First-principles data

mBEEF predicts that ErAgTe2 in P-421m (at 2 GPa) has a density of states within about 0.2 eV of the Fermi energy of 1.205 states/eV per atom, a DOS spin polarization near EF of -92.62 % and a maximum local spin moment of 2.643 μ_B.
HSE06+D3(BJ) predicts that rhombohedral Ga4 S1 Se1 Te2 in R3m has an incompressibility of 36 GPa.
HSE06 predicts that Cr4SbP7 in P1 (at 20 GPa) has a calculated energy gap of 0.0 eV.
PBEsol gives a sheet of americium oxybromide (+0.75% biaxial strain in its plane) a lowest Γ-point phonon frequency excluding acoustic modes (imaginary reported as negative) of 64.25 cm⁻¹.
r2SCAN predicts that trigonal Ge1 Pb1 Si1 in P-3m1 (-2.4% biaxial strain in the (0001) plane) has a density of states within about 0.2 eV of the Fermi energy of 0.332 states/eV per atom and a mean in-plane stress (negative in compression) of -0.320 GPa.
r2SCAN gives orthorhombic Nb5 Pd1 Ta1 Ti1 in Immm a density of states within about 0.2 eV of the Fermi energy of 1.259 states/eV per atom.
PET-MAD-S 1.6 (machine-learned potential) predicts that cubic Br6 Nb1 Rb2 in Fm-3m has an incompressibility of 14 GPa.
HSE06 gives stannite Cu2CdSiTe4 in I-42m (-1.5% biaxial strain in the (100) plane) a calculated direct band gap of 1.274 eV.
r2SCAN predicts that tetragonal C1 Fe2 Sc1 Ti1 in P4/mmm (on the lattice of ScMnFe2C) has a density of states within about 0.2 eV of the Fermi energy of 0.616 states/eV per atom, a DOS spin polarization near EF of -19.91 % and a maximum local spin moment of 2.594 μ_B.
vdW-DF predicts that rhombohedral bismuth(III) telluride in R-3m (at 2 GPa) has a volume per atom of 35 Å3/atom. As measured, Bi2Te3 (R-3m) at ambient pressure has a volume of 33.95 Å³/atom (diffraction).
r2SCAN+D3(BJ)-ATM gives cubic Ru1 Y1 in Pm-3m a volume per atom of 19 Å3/atom.
MACE-MPA-0 (machine-learned potential) predicts that hexagonal B3 Re1 U1 in P63/mmc (+1.6% uniaxial strain along [11-20]) has a lowest Γ-point phonon frequency excluding acoustic modes (imaginary reported as negative) of 106.0 cm⁻¹.
TASK predicts that hexagonal Ga2 Mg2 O5 in P63/mmc has a R at 589 nm of 6.857 %, a real part of the complex refractive index at 589 nm of 1.710, an extinction coefficient k at 589 nm of 0.000, a real part of the complex refractive index at 193 nm of 1.863 and an extinction coefficient k at 193 nm of 0.279.
PBEsol predicts that SnGe5 in P21/m (+1% biaxial strain in the (001) plane) has a density of states within about 0.4 eV of the Fermi energy of 0.074 states/eV per atom, a strain energy of 1.903 meV atom⁻¹ and a mean in-plane stress (negative in compression) of 1.348 GPa.
TPSS predicts that tetragonal Pd1 Sb3 Ta2 in P-4m2 has a formation enthalpy of -0.1 eV atom⁻¹.
PBEsol gives cubic Hf5 N8 Sn1 in F-43m a calculated direct band gap of 0.889 eV.
RPA@r2SCAN gives Sr2ZrHfO6 in C2/m a formation enthalpy of -3.6 eV atom⁻¹.
optPBE-vdW gives Ta5WTi4 in P4/mmm (at 3 GPa) a density of states within about 0.2 eV of the Fermi energy of 1.765 states/eV per atom.
r2SCAN-L predicts that hexagonal B1 Fe6 P2 in P-62m (spins ferromagnetic) (remark: doubtful: it includes the strain energy of another functional's geometry) has a formation enthalpy of -0.3 eV atom⁻¹.
LDA predicts that AuAlSe2 in I-42d (remark: doubtful: the gap is so narrow that the bands may be inverted) has an effective mass of electrons of 0.05 m_e.
HSE06 predicts that Hg2Cd5S7 in I-4m2 has a second-order elastic constant C13 of 52.65 GPa, a second-order elastic constant C33 of 73.43 GPa, a second-order elastic constant C44 of 27.65 GPa, a Poisson's ratio (Voigt–Reuss–Hill average) of 0.358, an aggregate compressional wave velocity VP of 3.916 km/s and a polycrystalline shear wave velocity of 1.840 km/s.
PBEsol predicts that monoclinic Cd3 S2 Te1 in Cc (remark: doubtful: it relaxed to a cell whose proportions differ from the given one's by over 8%) has a formation enthalpy of -0.5 eV atom⁻¹.
PBEsol+DMFT gives Fe4Pd3 in I4/mmm a highest long-lived on-site d-electron moment in the paramagnetic (PM) phase of 2.698 μ_B and a largest equal-time local magnetic moment of any d shell of 2.869 μ_B.
HSE06+D3(BJ) predicts that HfVSnS6 in P3m1 (spins ferromagnetic) has a maximum local spin moment of 1.181 μ_B.